Computed values

According to PBEsol, orthorhombic Pb$_{4}$V$_{2}$O$_{4}$(Se$_{2}$O$_{5}$)(SeO$_{3}$)$_{4}$ [Fdd2] has a volume per atom of 15.1 Å^3/atom. Experimentally, it has a volume of 15.07 Å³/atom (296 K, diffraction).
At the LDA level, cubic barium gold germanide Ba$_{4}$Au$_{3}$Ge$_{20}$ [Pm-3n] shows an enthalpy of formation of -0.38 eV atom⁻¹.
According to revPBE+D3, berthierite (FeSb$_{2}$S$_{4}$) (remark: D3 may have made this false) has a theoretical direct band gap of 0.18 eV.
At the BEEF-vdW level, B2 HfCo shows an enthalpy of formation of -0.39 eV atom⁻¹. Experiment gives it a formation enthalpy of -85.6 kJ/mol (298 K, direct synthesis calorimetry).
At the PBE+D3 level, CsCl-type TmCd shows an incompressibility of 67 GPa.
According to MS2, triclinic NaCaB$_{5}$O$_{6}$(OH)$_{6}$·5H$_{2}$O [P-1] has an a-axis length of 6.667 Å, a lattice constant b of 8.812 Å, a c of 12.853 Å, a unit cell angle ∠(b, c) of 105.32 deg, an interaxial angle β of 90.40 deg and an angle between the a and b axes of 109.30 deg.
According to HSE06, gamma-Sn$_{3}$N$_{4}$ has a modulus of elasticity in shear (isotropic) of 112 GPa, an E (polycrystalline average) of 282 GPa, a polycrystalline Poisson's ratio ν of 0.262, a C$_{11}$ of 297 GPa, a C$_{12}$ of 148 GPa and a C$_{13}$ of 148 GPa. When it is measured, the shear modulus is 64 GPa (γ, spinel, nanoindentation).
According to rVV10, zincblende CuCl [F-43m] has a modulus of elasticity in shear (isotropic) of 7.10 GPa, an E (polycrystalline average) of 20.4 GPa, a polycrystalline Poisson's ratio ν of 0.436, a C$_{11}$ of 58.6 GPa, a C$_{12}$ of 49.8 GPa and a C$_{13}$ of 49.8 GPa. Measurements on it find a shear modulus of 8.9 GPa, a Young's modulus of 24.8 GPa, a Poisson's ratio of 0.396 (zincblende, Hill average from single-crystal stiffnesses, ultrasonic pulse), a C11 of 45.4 GPa (sphalerite) and a C12 of 36.2 GPa (sphalerite, 300 K).
At the r2SCAN+U level, LuMnO3 [P63cm] shows a C$_{33}$ of 357 GPa, a C$_{44}$ of 105 GPa and a C$_{66}$ of 57.3 GPa.
According to optB88-vdW, hexagonal Laves phase CaMg$_{2}$ has a volume per atom of 27.7 Å^3/atom. As measured, it has a volume of 28.74 Å³/atom (293 K, diffraction).
At the r2SCAN0 level, B2 ScIr shows a magnetic moment of 0.00 μ_B/atom.
According to HSE06+D3, monoclinic CaTe$_{2}$O$_{5}$ [P2$_{1}$/c] has a static dielectric constant ε$_{0}$ of 12.2. In experiments on CaTe2O5 (phase not stated), the static permittivity is 19.3 (ceramic, at 10 GHz).